| Compound | Symmetry | Functional | Atomic volume [Å^3/atom] | experimental value |
|---|---|---|---|---|
| Pd3Pb | Pm-3m | LDA | 16.1 | volume 16.16 Å³/atom (diffraction) |
| VHfZrNbO₈ | I-4 | r²SCAN | 10.8 | - |
| SiGe | Pmma | PBEsol | 21.4 | - |
| YAgW₂O₈ | C2/m | vdW-DF-cx | 12.6 | - |
| ordered Sn₀.₅Ge₀.₅SSe | Pm | PET-OMat-S+D3(BJ) (machine-learned potential) | 22.6 | - |
| LiOH | P4/nmm | r2SCAN+D3(BJ) | 8.3 | volume 9.08 Å³/atom (diffraction) |
| Li₂Sr₂CTe | Pmn2₁ | PBEsol | 21.8 | - |
| ordered Cd₀.₅Zn₀.₅Se₀.₅Te₀.₅ | P3m1 | Stillinger-Weber (force field) | 27.8 | - |